{"compound": "NbOBrCl", "space_group": "C2", "system": "gap: HSE06, wavelength: 589, thickness: 500", "method": "r2SCAN+rVV10 with independent particles and HSE06's gap", "electronic permittivity by independent particles": 5.43}
{"compound": "Sr3AsP", "space_group": "#148", "system": "gap: own, wavelength: 589, thickness: 500", "method": "r2SCAN with independent particles and optB88-vdW's gap", "electronic permittivity by independent particles": 7.65}
{"compound": "Hg3Sb2O2F8", "space_group": "#2", "method": "r2SCAN+rVV10 with independent particles and HSE06's gap", "electronic permittivity by independent particles": 4.74, "spread of the onset of absorption between polarisations [eV]": 1.63, "limiting solar efficiency of a film 500 nm thick [%]": 25.8, "absorption coefficient at 589 nm [per μm]": 21.10}
{"compound": "HgBaS2", "space_group": "#36", "method": "r2SCAN with independent particles and vdW-DF-cx's gap", "electronic permittivity by independent particles": 7.56, "spread of the onset of absorption between polarisations [eV]": 0.53}
{"compound": "ScCuBaS3", "space_group": "#63", "method": "an independent-particle absorption spectrum (r2SCAN, shifted to HSE06's gap)", "electronic permittivity by independent particles": 6.47, "long-wave birefringence by independent particles": 0.141, "long-wave refractive index by independent particles": 2.54, "spread of the onset of absorption between polarisations [eV]": 0.61, "calculated height of the onset of absorption above the band gap [eV]": 0.69}
{"compound": "CaBe2P2", "space_group": "P-3m1", "method": "an independent-particle absorption spectrum (r2SCAN, shifted to HSE06's gap)", "electronic permittivity by independent particles": 8.38, "long-wave birefringence by independent particles": 0.125, "long-wave refractive index by independent particles": 2.90, "spread of the onset of absorption between polarisations [eV]": 0.07, "calculated height of the onset of absorption above the band gap [eV]": 1.18}
{"compound": "Zn3Li2SiAs4", "space_group": "#121", "method": "r2SCAN with independent particles and r2SCAN's gap", "electronic permittivity by independent particles": 11.58, "spread of the onset of absorption between polarisations [eV]": 0.17}
{"compound": "AlTh2TaO8", "space_group": "P2", "method": "an independent-particle absorption spectrum (r2SCAN, shifted to HSE06's gap)", "electronic permittivity by independent particles": 4.10, "long-wave birefringence by independent particles": 0.049, "long-wave refractive index by independent particles": 2.02, "birefringence at 589 nm, if that lies below the direct gap": 0.055, "refractive index at 589 nm, if that lies below the direct gap": 2.06, "spread of the onset of absorption between polarisations [eV]": 0.24}
{"compound": "TaI2Br2", "space_group": "#71", "method": "r2SCAN with independent particles and optB86b-vdW's gap", "electronic permittivity by independent particles": 7.31}
{"compound": "MgKSb", "space_group": "#129", "method": "r2SCAN+rVV10 with independent particles and HSE06's gap", "electronic permittivity by independent particles": 7.22, "spread of the onset of absorption between polarisations [eV]": 0.42, "limiting solar efficiency of a film 500 nm thick [%]": 16.6, "absorption coefficient at 589 nm [per μm]": 0.37}
{"compound": "SrCaSi", "space_group": "P4/nmm", "method": "r2SCAN with independent particles and r2SCAN's gap", "electronic permittivity by independent particles": 10.98, "spread of the onset of absorption between polarisations [eV]": 0.14}
{"compound": "SnF2", "space_group": "#129", "method": "r2SCAN with independent particles and HSE06's gap", "electronic permittivity by independent particles": 3.06, "Abbe number": 16.9, "spread of the onset of absorption between polarisations [eV]": 0.33, "limiting solar efficiency of a film 500 nm thick [%]": 0.0, "absorption coefficient at 589 nm [per μm]": 0.00}
{"compound": "Ba3Ti3O12B2", "space_group": "#189", "method": "r2SCAN with independent particles and HSE06's gap", "electronic permittivity by independent particles": 4.20, "Abbe number": 23.8, "spread of the onset of absorption between polarisations [eV]": 0.34, "absorption coefficient at 589 nm [per μm]": 0.00}
{"compound": "Ga4Se3S", "space_group": "Pm", "method": "r2SCAN with independent particles and vdW-DF-cx's gap", "electronic permittivity by independent particles": 8.25, "spread of the onset of absorption between polarisations [eV]": 1.10}
{"compound": "CsGeBr2Cl", "space_group": "#63", "method": "r2SCAN+rVV10 with independent particles and HSE06's gap", "electronic permittivity by independent particles": 4.46, "Abbe number": 11.6, "spread of the onset of absorption between polarisations [eV]": 0.71, "limiting solar efficiency of a film 500 nm thick [%]": 2.1, "absorption coefficient at 589 nm [per μm]": 0.00}
{"compound": "SnCs2F6", "space_group": "#164", "method": "r2SCAN with independent particles and HSE06's gap", "electronic permittivity by independent particles": 2.22, "Abbe number": 88.0, "spread of the onset of absorption between polarisations [eV]": 0.15, "absorption coefficient at 589 nm [per μm]": 0.00}
{"compound": "NbTiSbO6", "space_group": "#14", "method": "r2SCAN with independent particles and HSE06's gap", "electronic permittivity by independent particles": 5.49, "Abbe number": 14.3, "spread of the onset of absorption between polarisations [eV]": 0.13, "limiting solar efficiency of a film 500 nm thick [%]": 2.0, "absorption coefficient at 589 nm [per μm]": 0.00}
{"compound": "SnS", "space_group": "#186", "system": "gap: own, wavelength: 589, thickness: 500", "method": "r2SCAN+rVV10 with independent particles and r2SCAN+rVV10's gap", "electronic permittivity by independent particles": 13.21, "experiment": "SnS (Pnma): electronic permittivity 14 (single crystal, along c, 300 K, oscillator fit to polarised far-infrared reflectivity)"}
{"compound": "zinc-blende BP", "space_group": "F-43m", "method": "an independent-particle absorption spectrum (r2SCAN, shifted to HSE06's gap)", "electronic permittivity by independent particles": 8.02, "long-wave birefringence by independent particles": 0.000, "long-wave refractive index by independent particles": 2.83, "spread of the onset of absorption between polarisations [eV]": 0.00, "calculated height of the onset of absorption above the band gap [eV]": 2.38, "experiment": "electronic permittivity 8.6 (zincblende), refractive index 3.34 (at 458 nm, 298 K, Brewster angle)"}
{"compound": "AsSeI", "space_group": "#14", "method": "r2SCAN+rVV10 with independent particles and HSE06's gap", "electronic permittivity by independent particles": 9.32, "spread of the onset of absorption between polarisations [eV]": 0.26, "absorption coefficient at 589 nm [per μm]": 0.00}
{"compound": "NiMgP2", "space_group": "#14", "method": "r2SCAN with independent particles and r2SCAN's gap", "electronic permittivity by independent particles": 19.86, "spread of the onset of absorption between polarisations [eV]": 0.33}
{"compound": "LaSbO3", "space_group": "#107", "method": "r2SCAN with independent particles and G0W0's gap", "electronic permittivity by independent particles": 4.44}
{"compound": "Cs2SBr4", "space_group": "P4/mmm", "method": "r2SCAN+rVV10 with independent particles and HSE06's gap", "electronic permittivity by independent particles": 3.77, "Abbe number": 10.7, "spread of the onset of absorption between polarisations [eV]": 2.49, "limiting solar efficiency of a film 500 nm thick [%]": 0.4, "absorption coefficient at 589 nm [per μm]": 0.00}
{"compound": "As8O11", "space_group": "P1", "method": "r2SCAN with independent particles and G0W0's gap", "electronic permittivity by independent particles": 3.77, "Abbe number": 23.4, "spread of the onset of absorption between polarisations [eV]": 0.61, "absorption coefficient at 230 nm [per μm]": 28.14}
{"compound": "Sr3SbAs", "space_group": "R-3", "method": "r2SCAN with independent particles and r2SCAN's gap", "electronic permittivity by independent particles": 7.22, "spread of the onset of absorption between polarisations [eV]": 0.19}
{"compound": "Sn3F8", "space_group": "#12", "method": "r2SCAN with independent particles and HSE06's gap", "electronic permittivity by independent particles": 2.79, "Abbe number": 28.6, "spread of the onset of absorption between polarisations [eV]": 0.09, "limiting solar efficiency of a film 500 nm thick [%]": 0.0, "absorption coefficient at 589 nm [per μm]": 0.00}
{"compound": "ZrRb2As2", "space_group": "#72", "system": "gap: HSE06, wavelength: 589, thickness: 500", "method": "r2SCAN+rVV10 with independent particles and HSE06's gap", "electronic permittivity by independent particles": 6.57}
{"compound": "NbOCl2", "space_group": "#5", "method": "an independent-particle absorption spectrum (r2SCAN+D4, shifted to HSE06's gap)", "electronic permittivity by independent particles": 5.04, "long-wave birefringence by independent particles": 0.484, "long-wave refractive index by independent particles": 2.24, "calculated height of the onset of absorption above the band gap [eV]": 0.19}
{"compound": "Na2S", "space_group": "#194", "method": "r2SCAN+rVV10 with independent particles and HSE06's gap", "electronic permittivity by independent particles": 3.82, "Abbe number": 14.3, "spread of the onset of absorption between polarisations [eV]": 0.78, "limiting solar efficiency of a film 500 nm thick [%]": 5.2, "absorption coefficient at 589 nm [per μm]": 0.00}
{"compound": "Zn2GeS4", "space_group": "#82", "method": "r2SCAN with independent particles and HSE06's gap", "electronic permittivity by independent particles": 5.63, "Abbe number": 15.7, "spread of the onset of absorption between polarisations [eV]": 0.12, "limiting solar efficiency of a film 500 nm thick [%]": 3.0, "absorption coefficient at 589 nm [per μm]": 0.00}
{"compound": "TlAsF6", "space_group": "R-3", "system": "gap: HSE06, wavelength: 589, thickness: 500", "method": "r2SCAN with independent particles and HSE06's gap", "electronic permittivity by independent particles": 2.48}
{"compound": "SnK2P2", "space_group": "#72", "system": "gap: HSE06, wavelength: 589, thickness: 500", "method": "r2SCAN with independent particles and HSE06's gap", "electronic permittivity by independent particles": 5.85}